Computed values

Within DFT-PBEsol, rhombohedral Co3PdGeSi3 (#146) is found to have a formation energy of -0.51 eV/atom.
rhombohedral Ba8HfZrO12 (#148) was studied in DFT-PBEsol, where its formation energy equals -2.94 eV/atom.
Within DFT (LDA), ScAu3 (P63/mmc) (remark: doubtful: it includes the strain energy of another functional's geometry) is found to have a formation energy of -0.62 eV/atom.
In the lab, GeO2 (hexagonal, P3121) shows a formation enthalpy of -551 kJ/mol (298 K). Within rSCAN, α-cristobalite GeO2 (remark: doubtful: it includes the strain energy of another functional's geometry) is found to have a formation energy of -1.74 eV/atom.
Experimentally, Si3N4 (β, P63) has a formation enthalpy of -852 kJ/mol. Within WC, willemite-II Si3N4 (remark: doubtful: it includes the strain energy of another functional's geometry) is found to have a formation energy of -1.08 eV/atom.
Within DFT-r2SCAN, monoclinic HfZr2TiN4 (#10) is found to have a formation energy of -1.90 eV/atom.
MgCd2O3 (P3m1) was studied in DFT-PBEsol, where its formation energy equals -1.54 eV/atom.
As measured, AlCu (η2, C2/m) has a formation enthalpy of -39.9 kJ/mol. Within vdW-DF-cx, hexagonal AlCu (#187) (remark: doubtful: it includes the strain energy of another functional's geometry) is found to have a formation energy of -0.12 eV/atom.
Within PBE+D2, monoclinic MgZnCdO3 (#8) (remark: doubtful: it includes the strain energy of another functional's geometry) is found to have a formation energy of -1.72 eV/atom.
monoclinic CdZnCl4 (#12) was studied in PBE+D3(BJ), where its formation energy equals -1.19 eV/atom.
When TiS2 (P-3m1) is measured, the formation enthalpy is -407 kJ/mol, or -1.406 eV/atom (powder, thermochemical tables of Kubaschewski et al.). Within DFT (LDA), trigonal TiS2 (#164) (remark: doubtful: it includes the strain energy of another functional's geometry) is found to have a formation energy of -1.47 eV/atom.
orthorhombic Sc3BiO4Se2 (#38) was studied in DFT-PBE, where its formation energy equals -2.35 eV/atom.
Within PET-MAD-S 1.6 (machine-learned potential), tetragonal BaCdAsF (#129) is found to have a formation energy of -2.11 eV/atom.
A two-dimensional structure of TiPt2Te2Se4 was studied in DFT-PBE, where its formation energy equals -0.54 eV/atom.
Measurements on YOCl (P4/nmm) find a formation enthalpy of -1020 kJ/mol (powder, 298 K, oxide melt drop solution calorimetry). tetragonal YOCl was studied in revPBE (remark: doubtful: it includes the strain energy of another functional's geometry), where its formation energy equals -2.94 eV/atom.
Within DFT-PBEsol, rhombohedral InAlO3 (#146) is found to have a formation energy of -2.28 eV/atom.
monoclinic CdZnAl4O8 (#12) was studied in DFT-PBE, where its formation energy equals -2.36 eV/atom.
Within DFT-PBEsol, tetragonal Th2SiGeO8 (#119) is found to have a formation energy of -3.12 eV/atom.
Within DFT-PBE, rhombohedral Hf2Zr2CN3 (#160) (remark: doubtful: it includes the strain energy of another functional's geometry) is found to have a formation energy of -1.68 eV/atom.
Within DFT-PBEsol, tetragonal NiAgIn4 (#97) is found to have a formation energy of -0.06 eV/atom.
rhombohedral Zr3N2 (#167) was studied in DFT-PBEsol, where its formation energy equals -1.62 eV/atom.
Within PW91, tetragonal Si5C3Ge2 (#119) (remark: doubtful: it includes the strain energy of another functional's geometry) is found to have a formation energy of 0.23 eV/atom.
Within PW91, orthorhombic TiNiGe2 (#31) (remark: doubtful: it includes the strain energy of another functional's geometry) is found to have a formation energy of -0.31 eV/atom.
Within DFT-PBE, K2WBr3Cl3 (Fmm2) is found to have a formation energy of -1.23 eV/atom.